DFT results

## CuSeO4·H2O [P-1, No. 2]
r²SCAN+U results
mean atomic volume: 10.7 A^3/atom
measured: volume = 10.67 Å³/atom (diffraction)

## YBi3V4O16 [C222, No. 21]
DFT (r2SCAN) results
mean atomic volume: 14.1 A^3/atom

## MgPtGa3 [I4mm, No. 107]
DFT (r2SCAN) results
mean atomic volume: 17.7 A^3/atom

## PbTiO3 [Cc, No. 9]
DFT (r2SCAN) results
mean atomic volume: 14.9 A^3/atom
measured: PbTiO3 (P4mm): volume = 12.68 Å³/atom (298 K, diffraction)